Simulation summary

PBE predicts that a trigonal Fe2Ni(10-10) slab (P-3m1) (film 3.5 angstroms in thickness) has a mean nearest-neighbour distance of 2.323 angstrom, a film thickness t from the outermost nuclear positions of 2.167 angstrom and a shortest interatomic distance of 2.248 angstrom.

r2SCAN predicts that a neutral Ge-on-Sn antisite in Sn2GeSiO8 (C2/m) (36-atom cell, from the pure elements) has a formation enthalpy of 0.02 eV.

PBEsol predicts that TiV3CoPd3Si4 (Pm) has a V/N of 13.3 Å^3/atom.

PBEsol gives the (100) surface of Ni4GeSi (Pmn21) (5.6 Å film) a density of electronic states g(E) within roughly 0.2 eV on either side of the Fermi level of 0.637 states/eV per atom.

PET-OMAD-S (machine-learned potential) predicts that orthorhombic ordered Hf0.5Ti0.5Si2 (Amm2) has a B_0 of 133 GPa.

PBE gives Ga3PSb2 (Imm2) a V/N of 26.6 Å^3/atom.

PBE predicts that cubic ordered Hf0.75Ti0.25O2 (P-43m) has a mean clamped-ion dielectric constant of 5.460.

PBEsol predicts that a B atom occupying a C lattice site in hexagonal NbMo2CN2 (P-6m2) (substituted fraction x = 1/4) has a ΔE_sub of -0.46 eV.

PBE gives a monoclinic HfZr2MoC4(010) slab (Cm) (film 8.1 angstroms in thickness) a density of electronic states g(E) within roughly 0.2 eV on either side of the Fermi level of 0.345 states/eV per atom.

LDA gives a zincblende cadmium(II) selenide(110) slab (F-43m) (film 8.6 angstroms in thickness) a surface energy per unit area of 0.46 J/m².

PET-MAD-S 1.6 (machine-learned potential) predicts that a tetragonal Li4BaP2(110) slab (I4_1/amd) (film 4.9 angstroms in thickness) has a surface energy per unit area of 0.83 J/m².

PBE gives monoclinic NiZnAl2 (P2_1/m) a density of electronic states g(E) within roughly 0.2 eV on either side of the Fermi level of 0.320 states/eV per atom.

LDA predicts that a 2D sheet of monoclinic ordered WS1.5Se0.5 (Cm) (2 monolayers) has a theoretical minimum direct band gap of 1.462 eV.

PBEsol predicts that monoclinic Zr2HfTiGe4Si4 (C2) has a V/N of 16.3 Å^3/atom.

PBE gives a tetragonal In2GaAs3(100) slab (I-4m2) (film 8.4 angstroms in thickness) (remark: doubtful: it includes the strain energy of another functional's geometry) a surface energy per unit area of 0.46 J/m².

rev-vdW-DF2 predicts that rhombohedral V3BiSb (R-3m) (remark: doubtful: it includes the strain energy of another functional's geometry) has a formation energy from the elements of 0.03 eV atom⁻¹.

PBE+D3 gives a 2D sheet of 2H-stannic sulfide (P-3m1) (3 monolayers) an ionization potential (IP) of 6.76 eV. When SnS2 (P-3m1) is measured, the ionisation energy is 6.44 eV (single crystal, 300 K, slight surface contamination, possible band bending, XPS).

LDA predicts that neutral interstitial H in tetragonal magnesium silver antimonide (I-4m2) (24-atom simulation cell, +1.2% equibiaxial strain parallel to (001)) has a density of electronic states g(E) within roughly 0.4 eV on either side of the Fermi level of 0.178 states/eV per atom.

rSCAN gives a hcp aluminium(11-20) slab (film 21.5 angstroms in thickness) (remark: doubtful: it includes the strain energy of another functional's geometry) a surface energy per unit area of 1.00 J/m². In experiments on Al (Fm-3m), the mean surface energy is 1.14 J/m² (at 23-32% of melting temperature, possibly oxidized surface, void annealing).

LDA gives a 2D sheet of monoclinic Pt3S2Se4 (C2/m) (1-layer-thick film) an ionization potential (IP) of 6.06 eV.

PBE+D3(BJ) predicts that orthorhombic caesium metaarsenite (Pbcm) has a theoretical VBM–CBM gap of 3.55 eV.

revTPSS predicts that orthorhombic CdZnSiO4 (I2_12_12_1) has a theoretical largest eigenvalue gap in the neighborhood of the Fermi level of 2.093 eV and a theoretical energy of the lowest unoccupied state relative to the highest occupied state of 2.093 eV.

PBEsol predicts that Al7InP3As2Sb3 (Pm) has a formation energy from the elements of -0.27 eV atom⁻¹.

PBEsol predicts that a film, in (100) orientation, of molybdenum(IV) oxide (around 9 angstroms thick, outermost oxygen swapped out for selenium) (remark: doubtful) has a density of electronic states g(E) within roughly 0.2 eV on either side of the Fermi level of 0.438 states/eV per atom, a DOS spin polarization near E_F of 0.55 % and a max. atomic spin moment m_s of 1.594 Bohr magnetons.

r2SCAN predicts that rhombohedral Au5Sn (R32) has a cell parameter a of 5.134 angstrom and a length of lattice vector c of 14.53 angstrom. Experimentally, Au5Sn (R32) has a = 5.092, c = 14.333 Å (diffraction).

MACE-MPA-0 (machine-learned potential) predicts that a neutral vacancy on the Ta sublattice (site 2 of 2) in hexagonal ordered Ta0.8Nb0.2N (P-6m2) (40-atom host supercell, chemical potentials taken from the elemental phases) has a formation enthalpy of 2.15 eV.

PBEsol gives a neutral vacancy on the I sublattice in monoclinic K3ClI2 (C2/m) (biaxially strained by +2.4% in the (11-20) plane (ordered-cell indices), supercell of 24 atoms) an average outward relaxation of the first-neighbor shell around the defect of -0.016 angstrom and a largest displacement magnitude among host-lattice atoms of 0.036 angstrom.

HSE06 gives the (100) surface of GeO2 (P43212) (10.0 Å film) a CBM depth below vacuum of 4.67 eV.

rev-vdW-DF2 predicts that Sc substituting for Sn in TaSn2Se6 (P-3m1) (1 in 8) (remark: doubtful: it includes the strain energy of another functional's geometry) has a ΔE_sub of -2.93 eV.

PBE+D3(BJ) predicts that a 2D sheet of rhombohedral moly disulfide (1-layer-thick film) has a directional harmonic mean hole mass ⟨1/m_h*⟩⁻¹ of 0.577 m₀.

PET-MAD-S 1.6 (machine-learned potential) gives a Sn atom occupying a Ge lattice site in rhombohedral GST-124 (R-3m) (substituted fraction x = 1/4) a ΔE_sub of -0.62 eV.

PBE predicts that a tetragonal ordered Nb0.5Ta0.5C(110) slab (P4/mmm) (film 6.7 angstroms in thickness) has a mean nearest-neighbour distance of 2.164 angstrom, a film thickness t from the outermost nuclear positions of 4.652 angstrom and a shortest interatomic distance of 2.086 angstrom.